Simulation summary

According to GGA-PBE, substitutional tin on the antimony site (Sn_Sb) in CuPt-type Ga2AsSb (14.3% Sn-doped) has a lattice parameter along the a axis of 4.223 Å, a unit-cell edge length c of 20.95 Å, a mean distance between the dopant and its 4 nearest neighbours of 2.619 Å and a volume change per atom of -0.004 %.
According to PBE+D3(BJ), substitutional zirconium on the hafnium site (Zr_Hf) in 1T-HfSe2 in P-3m1, trigonal (sublattice concentration 1/9) has a lattice parameter along the a axis of 3.720 Å, a unit-cell edge length c of 6.079 Å, a mean distance between the dopant and its 6 nearest neighbours of 2.683 Å and a volume change per atom of -0.035 %.
At the GGA-PBEsol level, a sheet of GaSe shows a lattice parameter along the a axis of 3.757 Å, a b-axis length of 22.14 Å and a vertical distance between the top and bottom atoms of 5.304 Å.
According to GGA-PBE, C substituting for N (next to 3 Al and 1 Ga) in Ga5AlN3P3 in P3m1 (1 in 9) has a lattice parameter along the a axis of 3.522 Å, a unit-cell edge length c of 17.66 Å, a mean distance between the dopant and its 4 nearest neighbours of 2.065 Å and a volume change per atom of -0.208 %.
According to GGA-PBE, AuPd in P4/nmm, tetragonal has a lattice parameter along the a axis of 2.870 Å, a unit-cell edge length c of 8.061 Å, a density of 15.17 g/cc, a nearest-neighbor distance averaged over all atoms of 2.819 Å and a minimum interatomic distance of 2.785 Å.
At the GGA-PBE level, MoWSi4 in C2/m, monoclinic shows a lattice parameter along the a axis of 8.501 Å, a b-axis length of 3.222 Å, a unit-cell edge length c of 6.443 Å, a density of 7.974 g/cc, a nearest-neighbor distance averaged over all atoms of 2.607 Å and a β angle of the conventional unit cell of 112.3 °.
According to GGA-PBEsol, substitutional indium on the molybdenum site (In_Mo) in MoLaKO4 in P4/nmm, tetragonal (sublattice concentration 1/4) has a lattice parameter along the a axis of 3.947 Å, a unit-cell edge length c of 13.39 Å, a mean distance between the dopant and its 6 nearest neighbours of 2.227 Å and a volume change per atom of 2.734 %.
According to GGA-PBEsol, Ti3ZrN4 in Pm-3m, cubic has a lattice parameter along the a axis of 4.314 Å.
According to GGA-PBEsol, Zn5S4Te in I-4m2, tetragonal has a lattice parameter along the a axis of 3.904 Å, a unit-cell edge length c of 27.32 Å, a density of 4.648 g/cc, a nearest-neighbor distance averaged over all atoms of 2.363 Å and a minimum interatomic distance of 2.339 Å.
At the GGA-PBEsol level, substitutional aluminum on the silicon site (Al_Si) in zinc-blende SiC (sublattice concentration 1/27) shows a lattice parameter along the a axis of 4.366 Å, a mean distance between the dopant and its 4 nearest neighbours of 1.976 Å and a volume change per atom of 0.616 %.
At the r2SCAN+D3(BJ) level, HfTe5 in Cmcm, orthorhombic shows a lattice parameter along the a axis of 3.996 Å, a b-axis length of 14.71 Å and a unit-cell edge length c of 13.69 Å. In the lab, it shows a = 3.971, b = 14.499, c = 13.729 Å (295 K, powder diffraction, on the paper's own axes).
According to GGA-PBEsol, Al5Ni4Co in Cmmm, orthorhombic has a lattice parameter along the a axis of 4.036 Å, a b-axis length of 20.19 Å, a unit-cell edge length c of 2.857 Å, a density of 6.114 g/cc, a nearest-neighbor distance averaged over all atoms of 2.465 Å and a mean bond length at the Al site for 8-fold coordination of 2.473 Å.
At the GGA-PBEsol level, PtGe2 in Pnnm shows a lattice parameter along the a axis of 5.774 Å, a b-axis length of 6.208 Å and a unit-cell edge length c of 2.918 Å. In experiments on it, a = 5.779, b = 6.197, c = 2.914 Å (diffraction, on the paper's own axes).
At the GGA-PBE level, N substituting for O in BiGaO3 in R3c (16.7% N) shows a lattice parameter along the a axis of 5.579 Å, a unit-cell edge length c of 14.21 Å, a mean distance between the dopant and its 3 nearest neighbours of 2.110 Å and a volume change per atom of 1.596 %.
At the GGA-PBE level, C substituting for N in willemite-II Si3N4 in I-43d (1 in 16) shows a lattice parameter along the a axis of 6.515 Å, a mean distance between the dopant and its 3 nearest neighbours of 1.831 Å and a volume change per atom of 1.213 %.
At the GGA-PBE level, In in R-3m, rhombohedral shows a lattice parameter along the a axis of 3.353 Å, a unit-cell edge length c of 25.53 Å, a density of 6.904 g/cc, a nearest-neighbor distance averaged over all atoms of 3.353 Å and a minimum interatomic distance of 3.353 Å. Experiment gives In (face-centred tetragonal, I4/mmm) a density of 7.3 g/cm³ (293.2 K).